With HSEsol, we obtain for Rb3LaI2Br4 (R-3m) a calculated minimum direct band gap of 4.27 eV and a ρ of 3.87 g/cm^3.

Calculations on RbCrS2 (R-3m, #166) with hybrid DFT (HSE06) yield a calculated minimum direct band gap of 2.79 eV.

With HSEsol, we obtain for Cs2PdI2Br4 (Imm2) a calculated minimum direct band gap of 1.01 eV, a calculated band gap in the presence of spin-orbit coupling of 0.78 eV, a ρ of 4.88 g/cm^3 and a decomposition energy ΔEd (compound minus competing phases) of 31 meV/atom.

Calculations on rubidium lead fluoride (Pnma, #62) with hybrid DFT (HSE06) yield a calculated minimum direct band gap of 5.92 eV.

With hybrid DFT (HSE06), we obtain for KHo2CuSe4 (Cmcm, #63) (remark: 4f levels left out) a calculated minimum direct band gap of 1.97 eV.

With hybrid DFT (HSE06), we obtain for silver tantalate (Cmcm, #63) a calculated minimum direct band gap of 3.83 eV.

With r²SCAN+rVV10, we obtain for technetium trichloride (C2/m, #12) a calculated minimum direct band gap of 0.30 eV.

With r²SCAN+rVV10, we obtain for Fe2NBr (Pna2_1, #33) a calculated minimum direct band gap of 0.45 eV.

With hybrid DFT (HSE06), we obtain for KSrBi (Pnma) a calculated minimum direct band gap of 1.27 eV.

Measurements on MnF2 (rutile, P42/mnm) find a band gap of 9.0 eV. Calculations on manganese(II) fluoride (I4/mcm, #140) with DFT (PBE) yield a calculated minimum direct band gap of 2.42 eV.

Calculations on Cs4CrS4 (R3c, #161) with DFT (PBE) yield a calculated minimum direct band gap of 0.78 eV.

Experiment gives MnO2 (pyrolusite, P42/mnm) a band gap of 0.25 eV. With r²SCAN+rVV10, we obtain for manganese dioxide (R-3m, #166) a calculated minimum direct band gap of 2.04 eV.

Calculations on BaSrCo2O4 (I-4) with r²SCAN+U yield a calculated minimum direct band gap of 2.79 eV.

With hybrid DFT (HSE06), we obtain for Na2CrO3 (Cmc2_1, #36) a calculated minimum direct band gap of 3.17 eV.

With DFT (r2SCAN), we obtain for MnCrO2 (C2/c, #15) a calculated minimum direct band gap of 1.23 eV.

With HSE06+D3, we obtain for ordered MgTe0.5Se0.5 (Cmmm, #65) a calculated minimum direct band gap of 3.46 eV and a ρ of 3.58 g/cm^3.

Calculations on Li2TiGeO5 (P4/nmm, #129) with hybrid DFT (HSE06) yield a calculated minimum direct band gap of 5.85 eV.

Calculations on erbium bromide (R-3, #148) with hybrid DFT (HSE06) (remark: 4f levels left out) yield a calculated minimum direct band gap of 5.27 eV.

With hybrid DFT (HSE06), we obtain for RbPaSe3 (R-3m, #166) a calculated minimum direct band gap of 1.51 eV.

Calculations on GaGeAsSe (P-3m1, #164) with hybrid DFT (HSE06) yield a calculated minimum direct band gap of 1.42 eV.

With hybrid DFT (HSE06), we obtain for TlAuI2 (I4/mcm) a calculated minimum direct band gap of 2.45 eV, a ρ of 6.74 g/cm^3 and a decomposition energy ΔEd (compound minus competing phases) of 11 meV/atom.

Calculations on Mg2PCl (R-3m, #166) with hybrid DFT (HSE06) yield a calculated minimum direct band gap of 2.01 eV.

With hybrid DFT (HSE06), we obtain for K2SiTe3 (Cmc2_1, #36) a calculated minimum direct band gap of 2.41 eV.

With hybrid DFT (HSE06), we obtain for Al3V(OH)12 (R-3, #148) a calculated minimum direct band gap of 3.66 eV.

With r²SCAN+rVV10, we obtain for NaBa2Ta3O10 (I-4m2) a calculated minimum direct band gap of 2.79 eV.

In the lab, GaSe (R3m) shows a band gap of 2.0 eV. Calculations on γ-gallium selenide (R3m, #160) with hybrid DFT (HSE06) yield a calculated minimum direct band gap of 1.61 eV.

Calculations on CrS (I4/m) with hybrid DFT (HSE06) yield a calculated minimum direct band gap of 0.53 eV.

Calculations on Al3B2P3O12(PO4)2 (I-4) with hybrid DFT (HSE06) yield a calculated minimum direct band gap of 7.95 eV.

With hybrid DFT (HSE06), we obtain for Hg2SnF6 (R-3) a calculated minimum direct band gap of 4.38 eV, a ρ of 6.08 g/cm^3 and a decomposition energy ΔEd (compound minus competing phases) of -13 meV/atom.

With r²SCAN+rVV10, we obtain for MnVO3(SO4) (P2_1, #4) a calculated minimum direct band gap of 0.77 eV.

With hybrid DFT (HSE06), we obtain for LiCu3P8 (P-1, #2) a calculated minimum direct band gap of 1.69 eV, a ρ of 3.72 g/cm^3 and a decomposition energy ΔEd (compound minus competing phases) of -1 meV/atom.

With DFT (r2SCAN), we obtain for K4P2O7 (Cm) a calculated minimum direct band gap of 4.71 eV.